According to DFT-PBEsol, Mg and Ta co-doped wurtzite AlN (16.7% and 8.33% of cation sites, respectively) ((0001)-oriented film at -1% biaxial strain, single Al₃₆Mg₈Ta₄N₄₈ special quasirandom structure) (remark: not checked against measurements) has a cell length a of 3.157 Å and a unit-cell parameter c of 5.071 Å. According to DFT (r2SCAN), LuNiSi2 (Cmcm) (axes a < c < b) has a cell length a of 3.862 Å, a lattice parameter b of 16.457 Å and a c-axis length of 3.880 Å. At the DFT (r2SCAN) level, C15 Al₂Sc shows a cell length a of 7.557 Å. As measured, it has a = 7.579 Å (MgCu2 type). At the DFT (LDA) level, wurtzite GaN with Be on 18.8% of the cation sites and compensating vacancies on 6.25% of the N sites (cell and ions relaxed to zero stress, single Ga₃₉Be₉N₄₅ SQS cell) (remark: not checked against measurements) shows a cell length a of 3.115 Å and a unit-cell parameter c of 5.064 Å. According to DFT (r2SCAN), polar orthorhombic Hf₀.₅Zr₀.₅O₂ (space group 29) with cation-site Lu at 6.25% and compensating O vacancies on 1.56% of the O sublattice ((111)-oriented film at 0% biaxial strain, single Hf₁₅Zr₁₅Lu₂O₆₃ special quasirandom structure) (remark: not checked against measurements) has a cell length a of 5.266 Å, a lattice constant b of 5.063 Å and a unit-cell parameter c of 5.108 Å. According to DFT (LDA), layered hexagonal (held flat) Ga0.75Sc0.25N with Y on 16.7% of the cation sites (stress-free, one quasi-random Ga28Sc12Y8N48 cell) (remark: not checked against measurements) has a cell length a of 3.502 Å and a unit-cell parameter c of 4.578 Å. According to DFT (r2SCAN), tetragonal LaAlGe (#109) has a cell length a of 4.380 Å and a c-axis length of 14.757 Å. Experimentally, LaAlGe (I41md) has a = 4.336, c = 14.828 Å (diffraction). At the DFT (r2SCAN) level, hcp Mg (P63/mmc) shows a cell length a of 3.180 Å and a c-axis length of 5.156 Å. In experiments on it, a = 3.209, c = 5.209 Å (hcp, 300 K). According to DFT-PBEsol, layered hexagonal (held flat) GaN with Y on 8.33% of the cation sites (clamped to the wurtzite phase's (0001) plane at -2% biaxial strain, one quasi-random Ga44Y4N48 cell) (remark: not checked against measurements) has a cell length a of 3.171 Å and a unit-cell parameter c of 5.617 Å. At the DFT (LDA) level, zinc blende AlN with Zn on 6.25% of the cation sites and compensating vacancies on 2.08% of the N sites (stress-free, one quasi-random Al45Zn3N47 cell) (remark: not checked against measurements) shows a cell length a of 4.361 Å. According to r2SCAN+rVV10, rutile TiO₂ with 2 Ti replaced by Al and 1 oxygen vacancy in a supercell of 16 formula units (most stable configuration found, (110)-oriented film coherently strained on SnO₂, P1 symmetry, ideal rutile axes with a ≤ b) (remark: not checked against measurements; the rutile cell can't hold a distortion that may lower it; for one orientation of the dopants) has an a-axis length of 4.543 Å, a lattice parameter b of 4.580 Å, a c-axis length of 3.201 Å, a cell volume per formula unit of 33.24 Å3 and a maximum angular distortion of the unit cell from 90° of 3.6 °. At the DFT-PBEsol level, the 8-formula-unit anatase TiO₂ cell containing 1 Y_Ti and 1 F_O (most stable of the configurations tested, unstressed, P1 space group, axes in the ideal anatase setting with a ≤ b) (remark: not checked against measurements; functionals give different space groups) shows an a-axis length of 3.776 Å, a lattice parameter b of 3.816 Å, a c-axis length of 10.023 Å, a cell volume per formula unit of 36.10 Å3 and a maximum angular distortion of the unit cell from 90° of 0.5 °. At the DFT (LDA) level, planar-constrained hexagonal h-Ga₀.₇₅Sc₀.₂₅N with 25% of the cations replaced by Al (cell and ions relaxed to zero stress, single Ga₂₄Sc₁₂Al₁₂N₄₈ SQS cell) shows a cell length a of 3.386 Å and a unit-cell parameter c of 4.404 Å. At the DFT (r2SCAN) level, planar-constrained hexagonal h-AlN with 8.33% of the cations replaced by Lu (cell and ions relaxed to zero stress, single Al₄₄Lu₄N₄₈ SQS cell) (remark: not checked against measurements) shows a cell length a of 3.344 Å and a unit-cell parameter c of 4.219 Å. According to DFT (LDA), a (001) superlattice of anatase TiO2 and HfO2 (2 and 2 cation planes in turn, stress-free, space group P21/m, the ideal anatase cell's axes a ≤ b) (remark: not checked against measurements) has an a-axis length of 3.823 Å, a lattice parameter b of 3.869 Å, a c-axis length of 9.981 Å, a cell volume per formula unit of 36.87 Å3 and a maximum angular distortion of the unit cell from 90° of 2.5 °. According to r2SCAN+rVV10, Mg and W co-doped wurtzite AlN (12.5% and 4.17% of cation sites, respectively) (cell and ions relaxed to zero stress, single Al₄₀Mg₆W₂N₄₈ SQS cell) (remark: not checked against measurements) has a cell length a of 3.157 Å and a unit-cell parameter c of 4.994 Å.